Calculated properties

When monoclinic Mn2AsPO8 (space group Pc, no. 7) is calculated with PBE+U, the cell parameter a is 9.346 Å, the length of lattice vector b is 5.065 Å, the length of lattice vector c is 9.038 Å and the interaxial angle β in the conventional cell is 112.9 °.
When rhombohedral Mg7Se2Te5 (space group R3m, no. 160) is calculated with PET-OMat-S (machine-learned potential), the elastic constant C44 is 10.14 GPa, the Poisson's ratio ν_H in the Hill approximation is 0.348, the v_L (polycrystal) is 3.849 km s⁻¹, the transverse acoustic velocity v_T in polycrystalline form is 1.859 km s⁻¹ and the Debye characteristic temperature from elastic data is 195.4 K.
We ran GFN1-xTB (tight binding) on tetragonal AlInP2 (space group P-4m2, no. 115) (-0.8% biaxial strain parallel to (001)) (remark: without LO-TO splitting) and found that its maximum zone-center phonon frequency (no LO-TO splitting) is 374 cm^-1.
When orthorhombic WNb3O8 (space group Cmmm, no. 65) is calculated with CHGNet 0.3.0 (machine-learned potential) (remark: doubtful: it relaxed to a cell whose proportions differ from the given one's by over 8%), the arithmetic mean of the Voigt and Reuss shear moduli is 28.95 GPa, the VRH Young's modulus is 82.38 GPa, the Poisson's ratio ν_H in the Hill approximation is 0.423, the v_L (polycrystal) is 5.754 km s⁻¹, the transverse acoustic velocity v_T in polycrystalline form is 2.102 km s⁻¹ and the Debye characteristic temperature from elastic data is 306.4 K.
We ran PBE on paraelectric lithium metaniobate (P = 8 GPa) and found that its calculated direct gap E_g,dir is 2.641 eV. Measurements on LiNbO3 (R3c) at ambient pressure find a smallest direct gap of 4.0 eV (single crystal, 298 K, direct transition).
When tetragonal PdRuCu6N2 (space group P4/mmm, no. 123) is calculated with SevenNet-l3i5 (machine-learned potential), the average volume per atom is 11.6 Å³ per atom.
We ran rev-vdW-DF2 on tetragonal GaAuBa2H8 (space group P4mm, no. 99) and found that its density of electronic states g(E) within roughly 0.4 eV on either side of the Fermi level is 0.102 states/eV per atom.
When monoclinic ZrHfY2O7 (space group Cm, no. 8) (same cell size and shape as Y2HfGeO7) is calculated with LAK (remark: doubtful), the hole effective mass m_h* harmonically averaged over directions is 1.857 m0.
We ran LDA on Cd2HfSnO6 (space group C2/m) (remark: without LO-TO splitting) and found that its maximum zone-center phonon frequency (no LO-TO splitting) is 764 cm^-1.
When a sheet of TaWS4 is calculated with PBE, the work function is 5.83 eV.
When rhombohedral Mn2Cd3Te5 (space group R-3m, no. 166) (ferromagnetic (10-10) planes stacked antiferromagnetically) is calculated with HSE06, the magnetization M is 0.00 μB/atom.
We ran EAM (force field) on cubic PtMg (space group Pm-3m, no. 221) and found that its average volume per atom is 17.7 Å³ per atom.
We ran HSE06 on monoclinic Mg4GeSnO8 (space group P2/m, no. 10) (same cell size and shape as Mg4HfSnO8) and found that its calculated direct gap E_g,dir is 4.254 eV.
When TiSi2-type titanium digermanide (-2.25% biaxial strain parallel to (001)) is calculated with r2SCAN, the cell parameter a is 4.931 Å, the length of lattice vector b is 8.429 Å, the length of lattice vector c is 8.830 Å, the crystal density is 6.991 g/cc, the average nearest-neighbor distance ⟨d_NN⟩ is 2.624 Å and the d_min(Ge–first shell) is 2.624 Å. When TiGe2 (Fddd) is measured, a = 8.611, b = 5.031, c = 8.789 Å (powder XRD, on the paper's own axes). When unstrained TiGe2 (TiSi2 type, Fddd) is measured, the density is 6.69 g/cm³ (X-ray).
When ZnO (space group P63/mmc) is calculated with MACE-MPA-0+D3(BJ) (machine-learned potential), the average volume per atom is 13.8 Å³ per atom. Experiment gives ZnO (P63mc) a volume of 11.90 Å³/atom (298 K, diffraction).
We ran r2SCAN on Sc2In2Al3N7 (space group R3m) (-3% biaxial strain in the (0001) plane) and found that its strain component in the direction normal to (0001) is 1.130 %.
We ran AM05 on tetragonal Al4GaP5 (space group I-4m2, no. 119) and found that its average volume per atom is 20.6 Å³ per atom.
We ran PBEsol on 33R-carborundum (under uniaxial strain of +1.6% in the [0001] direction) and found that its average volume per atom is 10.5 Å³ per atom. Experiment gives unstrained SiC (P3m1) a volume of 10.33 Å³/atom (diffraction).
When rhombohedral BiLi2AsO6 (space group R3, no. 146) is calculated with MACE-MPA-0 (machine-learned potential), the average volume per atom is 11.4 Å³ per atom.
When a nanosheet of Mo2Se3S is calculated with HSE03 (remark: doubtful), the ionization potential (IP) is 5.92 eV.
When wurtzite CdTe (space group P63mc) (-1% biaxial strain in the (0001) plane) is calculated with PBE0@PBE, the calculated direct gap E_g,dir is 2.198 eV. In the lab, CdTe (P63mc) shows a band gap of 1.47 eV (film, UV-Vis absorption).
We ran LDA on 1T-titanium(IV) selenide (space group P-3m1, no. 164) (-1.6% biaxial strain parallel to (0001)) (remark: without LO-TO splitting) and found that its maximum zone-center phonon frequency (no LO-TO splitting) is 317 cm^-1.
We ran MACE-MPA-0 (machine-learned potential) on orthorhombic BiSn2Ni6Sb (space group Pmm2, no. 25) and found that its bulk modulus is 114 GPa.
When tetragonal Ni2CoFe2 (space group I4mm, no. 107) is calculated with MACE-MPA-0 (machine-learned potential), the arithmetic mean of the Voigt and Reuss shear moduli is 63.79 GPa, the VRH Young's modulus is 169.7 GPa, the elastic constant C11 is 288.8 GPa, the elastic constant C12 is 53.15 GPa, the elastic constant C13 is 151.1 GPa and the elastic constant C33 is 212.0 GPa.
We ran LDA on orthorhombic titanium orthosilicate (TiSiO4) (space group Cmmm, no. 65) (under uniaxial strain of +2% in the [001] direction) and found that its average volume per atom is 8.9 Å³ per atom.
We ran PBEsol on monoclinic V2CrInO8 (space group C2/m, no. 12) (-3% biaxial strain parallel to (001)) and found that its cell parameter a is 8.113 Å, its length of lattice vector b is 5.452 Å, its length of lattice vector c is 6.512 Å, its crystal density is 4.575 g/cc, its average nearest-neighbor distance ⟨d_NN⟩ is 1.756 Å and its d_min(V–first shell) is 1.664 Å.
When Nb3VC3Si (space group P3m1) is calculated with PET-OMAD-S (machine-learned potential), the average volume per atom is 11.7 Å³ per atom.
We ran PBE+rVV10L on monoclinic Se5Te (space group C2, no. 5) and found that its electron effective mass is 0.08 m0.
When Al2NbSbO8 (space group Cm) is calculated with PBEsol (remark: doubtful), the hole effective mass m_h* harmonically averaged over directions is 3.471 m0.
We ran LDA on tetragonal potassium acid fluoride (under uniaxial strain of +1.5% in the [110] direction) and found that its calculated band gap is 6.82 eV.
When trigonal AlGa2NAs2 (space group P3m1, no. 156) is calculated with LDA, the density of electronic states g(E) within roughly 0.2 eV on either side of the Fermi level is 0.104 states/eV per atom.
We ran PBE on tetragonal Al2GaAs3 (space group I-4m2, no. 119) (+1% biaxial strain parallel to (001)) (remark: without LO-TO splitting) and found that its maximum zone-center phonon frequency (no LO-TO splitting) is 368 cm^-1.